| Formula | Space group | Case | Theory | Result | lab value |
|---|---|---|---|---|---|
| magnesium cadmium sulfide MgCd3S4 | P3m1, no. 156 | -1.5% uniaxial strain along [0001] | r2SCAN | mean strain normal to the load axis 0.491 % | - |
| lanthanum hafnium niobium oxide LaHfNbO6 | P-31c, no. 163 | - | r2SCAN+D3(BJ)-ATM | calculated minimum direct energy gap 4.311 eV | - |
| Ga2O3 | Ia-3 | at 4.5 GPa | PBEsol | mean atomic volume 10 Å³ per atom | Ga2O3 (C2/m) at ambient pressure: volume 10.44 Å³/atom (273 K, diffraction) |
| BaAu2GeSe4 | I222, no. 23 | - | PBEsol | formation energy per atom -0.7 eV atom⁻¹ | - |